First-principles data

CdZn2S2Se (space group Imm2) / PET-MAD-S 1.6 (machine-learned potential) / cell volume per atom: 22.4 Å^3/atom
CsCl-type LuAu, ε_biax = -2% in the (111) plane / GGA-PBE / cell volume per atom: 21.7 Å^3/atom [expt.: unstrained LuAu (Pm-3m): volume 21.35 Å³/atom (diffraction)]
carborundum (SiC) (space group P3m1) / PW91 / cell volume per atom: 10.6 Å^3/atom [expt.: SiC (R3m): volume 10.35 Å³/atom (diffraction)]
Ti7NiSi8 (space group Pm) / SevenNet-l3i5 (machine-learned potential) / cell volume per atom: 14.6 Å^3/atom
WC-type MoN (space group P-6m2) / GGA-PBE / cell volume per atom: 10.2 Å^3/atom [expt.: MoN (P63mc): volume 10.01 Å³/atom (diffraction)]
KLaAu4O8 (space group I-4) / SevenNet-0 (machine-learned potential) / cell volume per atom: 15.0 Å^3/atom
Y2SSe2 (space group P-6m2) / MACE-MPA-0 (machine-learned potential) / cell volume per atom: 30.4 Å^3/atom
In3GaP4 (space group Pm) / GGA-PBE / cell volume per atom: 25.0 Å^3/atom